At the DFT (PBEsol) level, CdZnTe2 (space group P3m1) (-0.75% uniaxial strain along [11-20]) (remark: without LO-TO splitting) shows a highest zone-center phonon of 176 cm-1. At the MACE-MPA-0 (machine-learned potential) level, PtPd2NiSi4 (space group Pm, No. 6) (remark: without LO-TO splitting) shows a highest zone-center phonon of 377 cm-1. At the DFT (PBEsol) level, Sn2TeS (space group P4/mmm, No. 123) (remark: without LO-TO splitting) shows a highest zone-center phonon of 111 cm-1. At the DFT (PBEsol) level, BaMg2Pb (space group P4/mmm, No. 123) (remark: without LO-TO splitting) shows a highest zone-center phonon of 195 cm-1. According to DFT (PBE), CdBi2 (space group P6/mmm, No. 191) (remark: without LO-TO splitting) has a highest zone-center phonon of 77 cm-1. At the PET-OMAD-S (machine-learned potential) level, AgPO2 (space group P4mm, No. 99) (external pressure of 1.5 GPa) (remark: without LO-TO splitting) shows a highest zone-center phonon of 593 cm-1. According to DFT (PBE), a two-dimensional structure of Ge2SSe (+1% in-plane biaxial strain) (remark: doubtful: it relaxed to a cell whose proportions differ from the given one's by over 8%; without LO-TO splitting) has a highest zone-center phonon of 301 cm-1. At the PET-OMat-S (machine-learned potential) level, Co4Ni4Si3Ge (space group Pm, No. 6) (remark: without LO-TO splitting) shows a highest zone-center phonon of 392 cm-1. At the MACE-MPA-0+D3(BJ) (machine-learned potential) level, CdI2-type tin diselenide (uniaxial [0001] strain of -0.75%) (remark: without LO-TO splitting) shows a highest zone-center phonon of 212 cm-1. At the MACE-MPA-0+D3(BJ) (machine-learned potential) level, trigonal selenium (remark: doubtful: it relaxed to a cell whose proportions differ from the given one's by over 8%; without LO-TO splitting) shows a highest zone-center phonon of 205 cm-1. When it is measured, the highest zone-centre phonon is 29.5 meV (trigonal, A1 mode, Raman). At the DFT (LDA) level, LiBiO3 (lithium bismuthate) (space group R3c, No. 161) (remark: without LO-TO splitting) shows a highest zone-center phonon of 592 cm-1. At the MACE-MPA-0 (machine-learned potential) level, rutile GeO2 (space group P42/mnm) (+0.75% biaxial strain in the (110) plane) (remark: without LO-TO splitting) shows a highest zone-center phonon of 763 cm-1. As measured, unstrained GeO2 (rutile-type, P42/mnm) has a highest zone-centre phonon of 873 cm⁻¹ (300 K, micro-Raman spectroscopy).